We ran MACE-MPA-0 (machine-learned potential) on HfPt₃ (space group Pm3̄m, no. 221) (constrained to the VPt₃ lattice) (remark: without LO-TO splitting) and found that its highest zone-center phonon frequency is 205 cm⁻¹. When Y₂GeSi₂ (space group Immm, no. 71) is calculated with PET-MAD-S 1.6 (machine-learned potential) (remark: without LO-TO splitting), the highest zone-center phonon frequency is 374 cm⁻¹. When Hf₃GeO₈ (space group I4̄2m, no. 121) is calculated with r2SCAN (remark: without LO-TO splitting), the highest zone-center phonon frequency is 771 cm⁻¹. We ran PET-OMAD-S (machine-learned potential) on Nb3Sb (space group Pm-3n) (at 4 GPa) (remark: without LO-TO splitting) and found that its highest zone-center phonon frequency is 246 cm⁻¹. Experiment gives Nb3Sb (Pm-3n) at ambient pressure a highest zone-centre phonon of 264.6 cm⁻¹ (single crystal, 33 K, Raman scattering).